With DFT (r2SCAN), we obtain for InGa₂P₃ (I-4m2, No. 119) (-3.6% axial strain along [100] at fixed cross-section) an average nearest-neighbor distance of 2.367 Å, a minimum first-shell coordination distance d_min of P of 2.334 Å and a maximum first-shell P–neighbour separation r_max of 2.504 Å.
With GW (G0W0@PBEsol), we obtain for Li₂TaNbS₆ (R3, No. 146) a computed min. direct gap of 1.566 eV.
Calculations on InGa2Bi3 (I-4m2) (+1% biaxial strain in the (001) plane) with PBEsol+D3(BJ) yield a density of states within about 0.2 eV of the Fermi energy of 0.137 states/eV per atom.
With PBE+D3(BJ), we obtain for Zn2PBr (R3m) (+2% biaxial strain in the (0001) plane, other dimensions held) (remark: without LO-TO splitting) a top zone-centre optical mode of 351 1/cm.
With DFT-LDA, we obtain for MgZnAsI (P3m1, No. 156) (remark: without LO-TO splitting) a top zone-centre optical mode of 357 1/cm.
With DFT (PBE), we obtain for DyNi₄B (P6/mmm, No. 191) an average volume per atom of 12 Å^3/atom.
Calculations on AuZn (R-3m, No. 166) with MACE-MPA-0 (machine-learned potential) yield an average volume per atom of 17 Å^3/atom. In experiments on AuZn (Pm-3m), the volume is 15.58 Å³/atom (diffraction).
With DFT (PBEsol), we obtain for Li₃Ag₂F₅ (Immm, No. 71) a formation energy of -2.1 eV/atom.
With DFT (PBEsol), we obtain for Ni₂CuSn (Fm-3m, No. 225) a density of states within about 0.2 eV of the Fermi energy of 0.533 states/eV per atom and an average band velocity magnitude at EF of 6.305 10⁵ m/s.
With PET-MAD-S 1.6 (machine-learned potential), we obtain for YIn4N5 (I4/m) (+1.5% biaxial strain in the (001) plane) an energy difference ΔE with respect to the unstrained lattice of 5.029 meV atom⁻¹ and a direction-averaged in-plane stress σip (positive for tension) of 3.998 GPa.
With GW (G0W0@PBE), we obtain for Ga2AlP2As (P3m1) (+2% uniaxial strain along [1-100], other dimensions held) a computed min. direct gap of 2.106 eV.
Calculations on TaVSi₄ (P2, No. 3) with DFT (PBE) yield a density of states within about 0.4 eV of the Fermi energy of 0.376 states/eV per atom.